Within r2SCAN, Pd (Fm-3m) (at 8 GPa) is found to have a room-temperature resistivity of 8.2 μΩ-cm. Measurements on Pd (Fm-3m) at ambient pressure find a resistivity of 10.8 μΩ cm (293 K).

B2 TiRu (-0.5% biaxial strain in the (001) plane) was studied in PBEsol, where its room-temperature resistivity equals 5.0 μΩ-cm.

Within PBEsol, CrB-type calcium monosilicide (at 4 GPa) is found to have a room-temperature resistivity of 29.0 μΩ-cm. Experiment gives CaSi (CrB type, Cmcm) at ambient pressure a resistivity of 61.8 μΩ cm (300 K, four-point van der Pauw).

tetragonal zirconium dihydride was studied in r2SCAN, where its room-temperature resistivity equals 14.6 μΩ-cm.

Within PBEsol, TiWAlC (P-6m2) (on the lattice of HfWAlC) is found to have a room-temperature resistivity of 55.0 μΩ-cm.

Within PBEsol, CsCl-type RuSi (Pm-3m) is found to have a room-temperature resistivity of 4.5 μΩ-cm.

AlB2-type yttrium diboride was studied in PBEsol, where its room-temperature resistivity equals 12.9 μΩ-cm. Experimentally, it has a resistivity of 39 μΩ cm (300 K).

Within r2SCAN, gamma-CuTi-type TiAg is found to have a room-temperature resistivity of 9.7 μΩ-cm.

Within PBEsol, Al (Fm-3m) (+0.5% uniaxial strain along [110]) is found to have a room-temperature resistivity of 2.4 μΩ-cm. Experimentally, unstrained Al (fcc, Fm-3m) has a resistivity of 2.7 μΩ cm (bulk).

Rb (Im-3m) was studied in r2SCAN, where its room-temperature resistivity equals 4.9 μΩ-cm. Experiment gives it a resistivity of 13.1 μΩ cm (bcc, 298 K).

B1 zirconium monocarbide was studied in r2SCAN, where its room-temperature resistivity equals 18.2 μΩ-cm. As measured, ZrC (Fm-3m) has a resistivity of 42 μΩ cm (298 K).

Within r2SCAN, tetragonal diplatinum silicide (at 1.5 GPa) is found to have a room-temperature resistivity of 4.1 μΩ-cm. Experiment gives Pt2Si (I4/mmm) a resistivity of 35.2 μΩ cm (film, 295 K, four-point probe).

WCu₂Pt (P4/mmm) was studied in PBEsol (remark: doubtful), where its room-temperature resistivity equals 67.3 μΩ-cm.

fluorite-type AuGa₂ (+2.4% uniaxial strain along [001]) was studied in PBEsol, where its room-temperature resistivity equals 9.6 μΩ-cm. In the lab, unstrained AuGa2 (Fm-3m) shows a resistivity of 12.9 μΩ cm (293 K, quoted from Jan and Pearson).

Within r2SCAN, W (Im-3m) (-2% biaxial strain in the (001) plane) is found to have a room-temperature resistivity of 4.9 μΩ-cm. Experimentally, unstrained W (Im-3m) has a resistivity of 5.51 μΩ cm (293 K, wire).

Within PBEsol, rock salt hafnium monocarbide (Fm-3m) (at 4 GPa) is found to have a room-temperature resistivity of 12.8 μΩ-cm. When HfC (cubic (A1), Fm-3m) at ambient pressure is measured, the resistivity is 37 μΩ cm.

Within r2SCAN, rock salt scandium monosulfide is found to have a room-temperature resistivity of 34.3 μΩ-cm. Experimentally, ScS (Fm-3m) has a resistivity of 20 μΩ cm (300 K).

Within PBEsol, B2 PdCu (Pm-3m) (-1.5% biaxial strain in the (110) plane) is found to have a room-temperature resistivity of 4.4 μΩ-cm. Measurements on unstrained PdCu (Pm-3m) find a resistivity of 5.48 μΩ cm (polycrystal, 295 K, resistometry).

Within PBEsol, BaRu2P2 (I4/mmm) is found to have a room-temperature resistivity of 19.8 μΩ-cm.

Within PBEsol, L12 PtCu₃ (at 12 GPa) (remark: doubtful) is found to have a room-temperature resistivity of 3.1 μΩ-cm. Experiment gives PtCu3 (ordered L1_2, Pm-3m) at ambient pressure a resistivity of 2.7 μΩ cm (298 K, phonon part only, residual resistivity subtracted).

Within PBEsol, LaCu₂ (P6/mmm) (+1.6% uniaxial strain along [0001]) is found to have a room-temperature resistivity of 17.4 μΩ-cm.

D022 TaNi₃ was studied in PBEsol, where its room-temperature resistivity equals 9.4 μΩ-cm.

AlB2-type titanium diboride (+2% biaxial strain in the (0001) plane) was studied in PBEsol (remark: doubtful), where its room-temperature resistivity equals 7.1 μΩ-cm. When unstrained TiB2 (P6/mmm) is measured, the resistivity is 7 μΩ cm.

WTiC2 (P-6m2) (on the lattice of WMoC2) was studied in PBEsol, where its room-temperature resistivity equals 61.7 μΩ-cm.